Calculated properties

Compound & Space group & System & Theory & Result & lab value \\
\hline
monoclinic ZrHf₅N₆ & No. 10 & - & DFT-PBE & E_f -1.83 eV per atom & - \\
zirconium(IV) telluride & - & 2D slab, uniaxially strained by +1% along a shortest lattice vector, transverse dimensions unchanged & DFT-PBEsol & electronic density of states near the Fermi level (within about 0.2 eV) 0.331 states/eV per atom; energy relative to the unstrained structure 0.605 meV/atom; uniaxial membrane stress (negative in compression) 0.485 N/m & - \\
plumbous oxide & - & 2D slab, uniaxially strained in-plane by -1.5%, normal to a shortest lattice vector & HSE06@PBE & E_vac − E_VBM 5.39 eV & - \\
zinc monoxide & - & 2D slab & DFT-PBE & average in-plane Young's modulus of the sheet 52.74 N/m & - \\
rhombohedral Sc₃In₂N₅ & No. 166 & - & DFT-PBEsol & a 3.222 Å; unit cell dimension c 39.18 Å; mass density 6.147 g/cm³; nearest-neighbor distance averaged over all atoms 2.262 Å & - \\
tetragonal Cu₂AgPd & No. 123 & +0.75% biaxial strain parallel to (001) & DFT-PBEsol & electronic density of states near the Fermi level (within about 0.2 eV) 0.280 states/eV per atom; avg. Fermi velocity v_F 8.411 10⁵ m/s; energy relative to the unstrained structure 0.332 meV/atom; mean in-plane stress (negative in compression) 0.624 GPa & - \\
tetragonal Pt₃FeCo₄ & No. 139 & - & AM05 & calculated bandgap energy 0.00 eV & - \\
tetragonal lead zirconate titanate 50/50 & No. 123 & - & DFT-PBEsol & m_h* (harmonic average over directions) 0.427 m0 & - \\
cubic PbZrBa₂O₆ & No. 225 & +1% biaxial strain parallel to (111) & DFT-PBE & energy relative to the unstrained structure 2.407 meV/atom; mean in-plane stress (negative in compression) 2.371 GPa & - \\
monoclinic Al₃GaO₆ & No. 6 & +1.6% biaxial strain parallel to (001) & DFT-PBEsol & a 5.379 Å; cell length b 3.105 Å; unit cell dimension c 6.059 Å; mass density 4.237 g/cm³; nearest-neighbor distance averaged over all atoms 1.893 Å; smallest first-neighbour distance of oxygen 1.755 Å & - \\
Ge3Si3N8 & Imm2 & -4.5% uniaxial strain along [100], other dimensions held & HSE06@PBE & calculated bandgap energy 3.63 eV & - \\
cubic LaAlO3 & Pm-3m & +0.75% biaxial strain in the (001) plane & GW (G0W0@PBE) & calculated minimum direct energy gap 4.850 eV & unstrained LaAlO3 (perovskite, R-3c): band gap 5.6 eV \\
cubic zinc telluride & No. 216 & (001) plane strained biaxially by +3%, remaining dimensions unchanged & HSE06@PBE & calculated bandgap energy 1.83 eV & unstrained ZnTe (F-43m): band gap 2.26 eV (298 K) \\
monoclinic In₂Cu₂Se₃S & No. 5 & uniaxial strain ∥ [010]: +0.8% & DFT-PBE & average volume per atom 24.4 Å^3/atom & - \\
rhombohedral GeSi₃C₆ & No. 160 & - & rev-vdW-DF2 & average volume per atom 10.2 Å^3/atom & - \\
tetragonal NbTaO₄ & No. 113 & - & WC & electronic density of states near the Fermi level (within about 0.4 eV) 0.441 states/eV per atom & - \\
triclinic PbCuF₆ & No. 2 & strained +1.5% in shear between [001] and [100] & DFT-PBEsol & maximum local spin moment 0.764 Bohr magnetons; energy relative to the unstrained structure 0.360 meV/atom; shear stress 0.502 GPa & - \\
tetragonal silicon(IV) oxide & No. 140 & - & HSE06@PBE & calculated minimum direct energy gap 7.208 eV & SiO2 (P42/mnm): optical gap 8.75 eV (single crystal, 290 K, optical absorption threshold) \\
monoclinic AlGa₂InP₄ & No. 8 & - & DFT (LDA) & average volume per atom 21.0 Å^3/atom & - \\
hexagonal ZrSiC₂ & No. 186 & +2% biaxial strain parallel to (0001) & GW (G0W0@PBEsol) & calculated bandgap energy 1.25 eV & - \\
monoclinic BiCu₂S₃ & No. 14 & +1.5% [100] uniaxial strain, lateral dimensions fixed & DFT-PBEsol & nearest-neighbor distance averaged over all atoms 2.266 Å; smallest first-neighbour distance of sulfur 2.122 Å; first-shell S bond distance (max.) 2.286 Å & - \\
tetragonal CuNi₆Co & No. 123 & +1.6% [001] uniaxial strain, lateral dimensions fixed & optB88-vdW & electronic density of states near the Fermi level (within about 0.2 eV) 1.191 states/eV per atom; degree of spin polarisation around E_F -71.95 %; maximum local spin moment 1.688 Bohr magnetons & - \\
orthorhombic Al₃Cu₂Pt & No. 42 & - & optB88-vdW & calculated bandgap energy 0.00 eV & - \\
C16 FeZr₂ & - & - & DFT-PBEsol & lowest ω_opt(Γ) (< 0 if imaginary) 71.50 cm^-1 & - \\